DFT results

Within GGA-PBE, TiPbCSn in P3m1, No. 156 is found to have an electronic density of states near the Fermi level (within about 0.2 eV) of 0.622 states/eV per atom, a spin polarisation in the vicinity of the Fermi level of 32.82 % and a maximum atom-resolved spin moment of 2.090 μ_B.

Ti₃ZrSi₄ in Pm, No. 6 (-3% uniaxial strain along [010]) was studied in MACE-MPA-0 (machine-learned potential), where its strain energy equals 8.749 meV per atom and its σ (uniaxial, tension positive) equals -5.768 GPa.

Measurements on KCl (Fm-3m) find a volume of 31.08 Å³/atom (298 K, diffraction). Within SevenNet-0 (machine-learned potential), rock-salt KCl in Fm3̄m, No. 225 is found to have a V/N of 32 Å3/atom.

Measurements on AlN (Fm-3m) find a bulk modulus of 295 GPa (powder, diamond anvil cell equation of state). AlN in Fm-3m was studied in GGA-PBE, where its bulk elastic modulus equals 247 GPa.

Within GGA-PBEsol, Ni3Sn in R-3m is found to have an electronic density of states near the Fermi level (within about 0.2 eV) of 1.451 states/eV per atom, an average v_F of 1.767 10⁵ m/s, a spin polarisation in the vicinity of the Fermi level of -59.39 % and a maximum atom-resolved spin moment of 0.635 μ_B.

Within MACE-MPA-0 (machine-learned potential), NbTiSr₂O₆ in I4/m, No. 87 is found to have an E_form of -3.1 eV per atom.

Zn2SeS in P-4m2 was studied in CHGNet 0.3.0 (machine-learned potential), where its softest optical mode frequency at q = 0 (negative if unstable) equals 94.45 cm^-1.

NaLiTa2O6 in R32 was studied in GGA-PBE, where its calculated E_g (direct) equals 3.115 eV.

Au₂BC₂ in I4/mmm, No. 139 was studied in SevenNet-l3i5 (machine-learned potential), where its softest optical mode frequency at q = 0 (negative if unstable) equals 25.96 cm^-1.

Within r²SCAN, PtGe in F-43m is found to have an electronic density of states near the Fermi level (within about 0.2 eV) of 0.409 states/eV per atom and an average v_F of 9.863 10⁵ m/s.

W₃VCN₃ in P3m1, No. 156 was studied in GGA-PBEsol, where its theoretical density equals 13.93 g/cm3, its average distance from each atom to its closest neighbor equals 2.146 Å, its unit cell dimension a equals 2.842 Å, its unit-cell parameter c equals 11.19 Å and its average V-site bond length (6 nearest neighbors) equals 2.118 Å.

Mo₂WZrN₄ in P3̄m1, No. 164 (+1.2% biaxial strain in the (0001) plane) was studied in PET-OMat-S (machine-learned potential), where its strain energy equals 5.057 meV per atom and its mean in-plane stress (negative in compression) equals 6.093 GPa.

Hf₂S₃Se in P3m1, No. 156 (+3.38% shear strain between [0001] and [11-20]) was studied in MACE-MPA-0+D3(BJ) (machine-learned potential), where its strain energy equals 0.557 meV per atom and its shear stress equals 0.244 GPa.

ZrHfO₄ in Pc, No. 7 (-0.5% biaxial strain in the (001) plane) was studied in GGA-PBEsol, where its unit cell dimension a equals 5.023 Å, its b-axis lattice constant equals 5.001 Å, its unit-cell parameter c equals 5.249 Å, its theoretical density equals 8.406 g/cm3, its average distance from each atom to its closest neighbor equals 2.056 Å and its minimum distance from O to its nearest neighbors equals 2.025 Å.

HgZn3Te4 in P3m1 was studied in PET-MAD-S 1.6 (machine-learned potential), where its V/N equals 30 Å3/atom.

Within GGA-PBE, AuBiAsCl in R3m is found to have an electronic density of states near the Fermi level (within about 0.2 eV) of 0.660 states/eV per atom and an average v_F of 4.588 10⁵ m/s.